Calculated properties

[hybrid DFT (HSE06)] BiInTe (No. 11): computed Eg^dir = 0.80 eV, computed electronic band gap Eg with SOC included = 0.21 eV
[hybrid DFT (HSE06)] α-CuGaO2: computed Eg^dir = 3.80 eV, computed electronic band gap Eg with SOC included = 2.42 eV, ρ_calc = 6.25 g/cm3, E_hull (compound itself excluded from the hull) = -20 meV/atom [experiment: band gap = 2.55 eV (powder, optical absorption), density = 6.034 g/cm³ (X-ray); CuGaO2 (Pna21): band gap = 1.47 eV (powder, diffuse reflectance absorption edge)]